LiV4O5 [P-1], element: V; PBEsol+U+V; mean U_LR: 6.13 eV; linear-response inter-site V averaged over the ligands: 0.85 eV; d character of the VBM (PBEsol+U+V): 81 %
Zr2Fe3Sn intermetallic [R-3m]; PBE; net magnetization: 0.71 Bohr magnetons per atom
Hf5Sn4 [P63/mcm]; r2SCAN; calculated density: 11.69 g cm⁻³; ΔE vs. competing phases: -31 meV/atom; atomization energy per atom: 5.42 eV atom⁻¹; total DOS at the Fermi energy: 0.41 per eV per atom
barium gadolinium molybdenum oxide (BaGdMo2O6) [P21]; r2SCAN+U; ΔH_f: -2.73 eV atom⁻¹
Hf4Ta2O13 [P-1]; PBE; volume: 11.5 Å^3/atom
IO3 [P-1]; r2SCAN+rVV10; net magnetization: 0.00 Bohr magnetons per atom
K2SrC2O6 [R-3m]; r2SCAN+rVV10; ΔH_f: -2.19 eV atom⁻¹
copper vanadium bromide (CuVBr4) [P-42c]; r2SCAN; calculated density: 3.73 g cm⁻³; ΔE vs. competing phases: 57 meV/atom; atomization energy per atom: 3.16 eV atom⁻¹
La2BiH3 [P-3m1]; r2SCANh; ΔH_f: -0.91 eV atom⁻¹
MoClF2 [Cc]; r2SCAN+U; net magnetization: 0.00 Bohr magnetons per atom
cesium manganese bromide (Cs3MnBr5) [Cmcm]; r2SCAN+rVV10; calculated density: 4.44 g cm⁻³; ΔE vs. competing phases: 53 meV/atom; atomization energy per atom: 3.23 eV atom⁻¹ [experiment: Cs3MnBr5 (Cs3CoCl5 type, I4/mcm): density = 3.95 g/cm³ (X-ray density, X-ray powder diffraction)]
2H-PbI2 [P-3m1]; optB86b-vdW; ΔH_f: -0.63 eV atom⁻¹ [experiment: formation enthalpy = -175 kJ/mol (CdI2 type)]
rhabdophane-type LaPO4; PET-MAD; isochore slope dP/dT at 300 K computed with a machine-learned force field: 1.02 MPa/K
thallium uranium oxide (TlU2O6) [Cmme]; r2SCAN; calculated density: 8.35 g cm⁻³; ΔE vs. competing phases: 37 meV/atom; atomization energy per atom: 6.30 eV atom⁻¹
NiVCl6 [R3]; PBE+U+D3; electronic contribution to the dielectric constant: 4.59; min. optical phonon freq. (Γ point): 84 cm⁻¹; ω_max(Γ) with LO–TO splitting: 380 cm⁻¹
manganese fluoride (MnF3) [C2/c], element: Li; r2SCAN+U; theoretical E_g (Li-filled): 0.92 eV
MnOCl [Pmmn]; r2SCAN+rVV10; calculated density: 3.67 g cm⁻³; atomization energy per atom: 4.33 eV atom⁻¹; total DOS at the Fermi energy: 0.289 per eV per atom
manganese oxide (MnO2) [P-31m]; r2SCAN+U; volume: 9.0 Å^3/atom [experiment: MnO2 (P42/mnm): volume = 9.25 Å³/atom (diffraction)]
rhodium bismuth arsenide (RhBiAs) [P21/c]; r2SCAN; ΔH_f: -0.41 eV atom⁻¹
NiHfN2 [I41/amd]; r2SCAN linear response; Weiss temperature from linear-response exchange parameters: -567 K
LuO2H [Pmn21]; r2SCAN+rVV10; theoretical smallest direct gap: 4.92 eV
potassium manganese tungsten fluoride (KMnWF6) [Pmmm]; r2SCAN with spin-orbit coupling in second variation; MCA constant K at the r²SCAN level: 8.44 MJ/m³; magnetocrystalline anisotropy energy per magnetic atom (r2SCAN): 3.844 meV; r2SCAN m_orb at the site with the largest local moment: -0.001 μB
CN2S2Cl2 [Fmm2]; r2SCAN+D4; volume: 21.6 Å^3/atom
Ti2Os4GaAs [P4/mmm]; r2SCAN; volume: 14.1 Å^3/atom